DFT results

Crystal  Symmetry  System  Method  Result  lab value
NiAl<sub>3</sub>  R-3m  +0.75% equibiaxial strain in (0001)  GGA-PBEsol  lattice constant a 2.837 Å; lattice constant c 24.67 Å; density 4.045 g/cm³; mean distance to the nearest neighbour 2.538 Å; shortest distance from Al to its first shell of neighbours 2.442 Å; longest distance from Al to its first shell of neighbours 2.837 Å  unstrained NiAl3 (Pnma): density = 3.957 g/cm³ (X-ray)
MoV<sub>3</sub>Se<sub>8</sub>  C2/m  -0.8% equibiaxial strain in (001)  GGA-PBEsol  lattice constant a 10.75 Å; lattice constant b 6.521 Å; lattice constant c 6.250 Å; density 6.673 g/cm³; mean distance to the nearest neighbour 2.455 Å; shortest distance from Se to its first shell of neighbours 2.443 Å  -
Er<sub>3</sub>Ni<sub>6</sub>Si<sub>2</sub>  Im-3m  -  GGA-PBE  lattice constant a 8.710 Å  -
Mo<sub>3</sub>RuCN<sub>3</sub>  P3m1  -  GGA-PBEsol  lattice constant a 2.849 Å; lattice constant c 11.28 Å; density 9.275 g/cm³; mean distance to the nearest neighbour 2.100 Å  -
W4Se5Te3  Cm  +1.5% uniaxial strain along [001]  PBE+D3(BJ)  lattice constant a 27.06 Å; lattice constant b 3.353 Å; lattice constant c 5.887 Å; density 9.600 g/cm³; mean distance to the nearest neighbour 2.585 Å; shortest distance from Te to its first shell of neighbours 2.716 Å  -
SnSiO<sub>4</sub>  P2  -  GGA-PBEsol  lattice constant a 5.739 Å; lattice constant b 5.274 Å; lattice constant c 8.401 Å; density 4.171 g/cm³; mean distance to the nearest neighbour 1.719 Å; β of the conventional cell 98.12 °  -
Ba<sub>2</sub>NbSnO<sub>6</sub>  P4/mmm  pressurized to 12 GPa  GGA-PBEsol  lattice constant a 5.708 Å; lattice constant c 4.022 Å; density 7.378 g/cm³; mean distance to the nearest neighbour 2.177 Å; mean distance from the Ba site to its 12 nearest neighbours 2.851 Å  -
Cu2CdTiTe4  I-42m  -1% uniaxial strain along [110]  GGA-PBE  lattice constant a 6.184 Å; lattice constant c 12.37 Å; density 5.600 g/cm³; mean distance to the nearest neighbour 2.645 Å; shortest distance from Cd to its first shell of neighbours 2.863 Å; longest distance from Cd to its first shell of neighbours 2.865 Å  -
Ba<sub>3</sub>SrTa<sub>2</sub>O<sub>9</sub>  P6<sub>3</sub>/mmc  -  r²SCAN  lattice constant a 6.030 Å; lattice constant c 15.90 Å; density 6.670 g/cm³; mean distance to the nearest neighbour 2.166 Å  a = 6.079, c = 15.32 Å (diffraction)
CdMnTe<sub>2</sub>  Pmmm  -  GGA-PBEsol  lattice constant a 4.121 Å; lattice constant b 4.147 Å; lattice constant c 5.889 Å; density 6.971 g/cm³; mean distance to the nearest neighbour 2.923 Å  -
EuVO4  I41/amd  -  GGA-PBEsol  lattice constant a 7.237 Å; lattice constant c 6.331 Å; density 5.347 g/cm³; mean distance to the nearest neighbour 1.818 Å  a = 7.21, c = 6.36 Å (powder XRD)
InAlCO  P3m1  +1.2% biaxial strain in the (0001) plane  GGA-PBEsol  lattice constant a 3.460 Å; lattice constant c 5.347 Å; density 5.087 g/cm³; mean distance to the nearest neighbour 1.997 Å; shortest distance from Al to its first shell of neighbours 1.910 Å; longest distance from Al to its first shell of neighbours 2.037 Å  -
CrAl<sub>2</sub>B<sub>2</sub>  Imm2  -  GGA-PBEsol  lattice constant a 3.053 Å; lattice constant b 7.290 Å; lattice constant c 5.132 Å; density 3.709 g/cm³; mean distance to the nearest neighbour 1.963 Å  -
Ti<sub>3</sub>V<sub>2</sub>C<sub>2</sub>N<sub>3</sub>  R3m  -  DFT-LDA  lattice constant a 2.938 Å; lattice constant c 35.88 Å; density 5.787 g/cm³; mean distance to the nearest neighbour 2.062 Å; shortest distance from N to its first shell of neighbours 2.055 Å; longest distance from N to its first shell of neighbours 2.116 Å  -
A15 V3Sn  Pm-3n  -  GGA-PBE  lattice constant a 4.963 Å; density 7.376 g/cm³; mean distance to the nearest neighbour 2.555 Å; shortest distance from V to its first shell of neighbours 2.482 Å; longest distance from V to its first shell of neighbours 3.039 Å  a = 4.931 Å (diffraction)
MnFe2PdAs8  P2/m  -  GGA-PBE  lattice constant a 5.356 Å; lattice constant b 2.995 Å; lattice constant c 12.20 Å; β of the conventional cell 90.20 °  -
SiO2  I41/amd  -  GGA-PBEsol  lattice constant a 3.501 Å; lattice constant c 8.471 Å; density 3.844 g/cm³; mean distance to the nearest neighbour 1.766 Å; shortest distance from Si to its first shell of neighbours 1.766 Å; longest distance from Si to its first shell of neighbours 1.785 Å  SiO2 (phase not stated): density = 2.6 g/cm³ (not fused silica)
Ca<sub>2</sub>Zn<sub>3</sub>O<sub>5</sub>  Immm  pressurized to 4 GPa  GGA-PBE  lattice constant a 3.149 Å; lattice constant b 4.182 Å; lattice constant c 18.14 Å; density 4.953 g/cm³; mean distance to the nearest neighbour 2.079 Å; shortest distance from O to its first shell of neighbours 1.915 Å  -
AlB5N6  Amm2  -  PBE+D3(BJ)  lattice constant a 6.626 Å; lattice constant b 2.589 Å; lattice constant c 13.75 Å; density 2.324 g/cm³; mean distance to the nearest neighbour 1.475 Å; shortest distance from N to its first shell of neighbours 1.377 Å  -
CuFeF4  Cmmm  -  GGA-PBEsol  lattice constant a 6.619 Å; lattice constant b 6.844 Å; lattice constant c 3.110 Å; density 4.606 g/cm³; mean distance to the nearest neighbour 1.993 Å  -
GeTa<sub>2</sub>C<sub>2</sub>Sn  P3m1  -0.5% equibiaxial strain in (0001)  DFT-LDA  lattice constant a 3.341 Å; lattice constant c 10.10 Å; density 9.820 g/cm³; mean distance to the nearest neighbour 2.151 Å; shortest distance from C to its first shell of neighbours 2.014 Å; longest distance from C to its first shell of neighbours 2.112 Å  -
InAl<sub>2</sub>GaS<sub>6</sub>  R3  -  DFT-LDA  lattice constant a 6.142 Å; lattice constant c 16.53 Å; density 3.973 g/cm³; mean distance to the nearest neighbour 2.383 Å; shortest distance from Al to its first shell of neighbours 2.365 Å; longest distance from Al to its first shell of neighbours 2.455 Å  -
Ti<sub>3</sub>Co<sub>3</sub>Ge<sub>2</sub>Si  P-6  +2% equibiaxial strain in (0001)  GGA-PBEsol  lattice constant a 6.155 Å; lattice constant c 3.646 Å; density 6.854 g/cm³; mean distance to the nearest neighbour 2.416 Å; shortest distance from Si to its first shell of neighbours 2.322 Å; longest distance from Si to its first shell of neighbours 2.558 Å  -
BaCaPd<sub>4</sub>As<sub>4</sub>  I4/mmm  -  r²SCAN  lattice constant a 6.097 Å; lattice constant c 11.12 Å; density 7.254 g/cm³; mean distance to the nearest neighbour 2.719 Å  -
Sc<sub>2</sub>ZrAs<sub>2</sub>S<sub>2</sub>  Pmmm  -  GGA-PBEsol  lattice constant a 5.165 Å; lattice constant b 5.272 Å; lattice constant c 5.301 Å; density 4.545 g/cm³; mean distance to the nearest neighbour 2.590 Å; shortest distance from As to its first shell of neighbours 2.583 Å  -
LiAlPCl  P6<sub>3</sub>mc  -  GGA-PBEsol  lattice constant a 4.122 Å; lattice constant c 12.23 Å; density 1.852 g/cm³; mean distance to the nearest neighbour 2.332 Å  -
IrCo<sub>2</sub>Al  P4/mmm  -  GGA-PBEsol  lattice constant a 2.632 Å; density 11.85 g/cm³; mean distance to the nearest neighbour 2.513 Å  -
Ba<sub>2</sub>TiPbO<sub>6</sub>  Amm2  +1.5% equibiaxial strain in (001)  r²SCAN  lattice constant a 8.281 Å; lattice constant b 6.040 Å; lattice constant c 5.952 Å; density 6.980 g/cm³; mean distance to the nearest neighbour 2.135 Å; shortest distance from Ba to its first shell of neighbours 2.810 Å  -
zinc-blende InP  F-43m  -  GGA-PBE  lattice constant a 5.961 Å; density 4.572 g/cm³; mean distance to the nearest neighbour 2.581 Å; shortest distance from P to its first shell of neighbours 2.581 Å; longest distance from P to its first shell of neighbours 2.581 Å  a = 5.869 Å (zincblende, table headed low temperature), density = 4.81 g/cm³ (cubic, 300 K)
Pb<sub>2</sub>AsI  Amm2  pressurized to 3 GPa  rev-vdW-DF2  lattice constant a 4.485 Å; lattice constant b 4.417 Å; lattice constant c 12.16 Å; density 8.497 g/cm³; mean distance to the nearest neighbour 2.923 Å; shortest distance from Pb to its first shell of neighbours 2.684 Å  -
Mg<sub>3</sub>ZnO<sub>4</sub>  Pm-3m  pressurized to 15 GPa  GGA-PBEsol  lattice constant a 4.122 Å; density 4.795 g/cm³; mean distance to the nearest neighbour 2.061 Å; shortest distance from O to its first shell of neighbours 2.061 Å; longest distance from O to its first shell of neighbours 2.061 Å; change in volume -7.321 %  -
HfZr<sub>3</sub>O<sub>8</sub>  Amm2  -3% equibiaxial strain in (001)  GGA-PBE  lattice constant a 3.500 Å; lattice constant b 7.000 Å; lattice constant c 10.68 Å; density 7.365 g/cm³; mean distance to the nearest neighbour 2.042 Å; shortest distance from Zr to its first shell of neighbours 2.040 Å  -